According to r2SCAN+U, AlCrTiO₆ (P4₂nm) has an electrons per atom (filled shells, O 2p) of 4.9 and a band centre from the Fermi level (filled shells, O 2p) of -3.35 eV. According to r2SCAN shifted to the HSE06 gap, SmDy₂ErN₄ (P2/m) has a refractive index at long wavelengths of 3.20, an electronic permittivity of 10.3, a refractive index at 589 nm of 2.87, a birefringence at long wavelengths of 0.010, a birefringence at 589 nm of 0.012 and an onset of direct absorption at 1 per μm of 1.00 eV. According to r²SCAN, Ca₂MgNi₄As₃ (P4̄m2) has a mean Bader charge (Ca) of 1.39 e, a mean Bader charge (Mg) of 1.51 e, a mean Bader charge (Ni) of -0.41 e and a mean Bader charge (As) of -0.88 e. At the r²SCAN level, β-MnS (F-43m) shows a Neel temperature of 135 K, a mean field temperature of 366 K, a Curie Weiss temperature of -1050 K and a magnon bandwidth of 57 meV. Measurements on it find a Néel temperature of 100 K and a Curie-Weiss temperature of -982 K (β). According to r²SCAN, LaRuB₄ (Pbam) has a mean Bader basin volume (La) of 17.3 Å³, a mean Bader basin volume (Ru) of 14.4 Å³ and a mean Bader basin volume (B) of 8.8 Å³. According to r²SCAN, Ba3Ga2Al2 (Immm) has a bulk modulus of 28 GPa. At the r²SCAN level, MnFeAlSi (Pmmm) shows a log moment slope with log volume of 1.04 and a hydrostatic bulk modulus of 145 GPa. At the r²SCAN level, Sr₂In₃Sn₃ (Pmmm) shows a colour CIELAB (L*) of 90, a colour CIELAB (a*) of 1, a colour CIELAB (b*) of 0.00 and a colour CIELAB (C*) of 1. At the HSE06 level, CsLiNbF₆ (P312) shows a sizes of the largest moments within atomic spheres (Nb) of 0.50 μB. According to r2SCAN+rVV10 shifted to the HSE06 gap, Zr₃TeCl₇ (P3m1) has a refractive index at long wavelengths of 2.32, an electronic permittivity of 5.38, a refractive index at 589 nm of 2.46, a birefringence at long wavelengths of 0.324, a birefringence at 589 nm of 0.278 and an onset of direct absorption at 1 per μm of 1.29 eV. At the HSE06 level, NiRuIr₂ (P4/mmm) shows a computed band gap of 0.00 eV. According to r²SCAN, CaPdSn6 (Amm2) has an interband ε2 (3 eV) of 12 and an interband ε2 (5 eV) of 5.0. According to r²SCAN, Zr₂Fe₃Si₄ (Cmce) has a volume of 13.8 Å³ per atom. According to r²SCAN, CaAu₂Ga (P6₃/mmc) has an electrons per atom (filled shells, Au 5d) of 9.7, a band centre from the Fermi level (filled shells, Au 5d) of -4.82 eV, an electrons per atom (filled shells, Ga 4s) of 1.5, a band centre from the Fermi level (filled shells, Ga 4s) of -6.35 eV, an electrons per atom (filled shells, Ga 4p) of 2.6 and a band centre from the Fermi level (filled shells, Ga 4p) of -3.07 eV. According to r2SCAN with spin–orbit coupling, YCo(CN)₆ (P6₃/mmc) has a r2SCAN gap with the coupling of 4.71 eV. At the r²SCAN level, Y2Mg3Al2 (Cmmm) shows a volume of 23.9 Å³ per atom.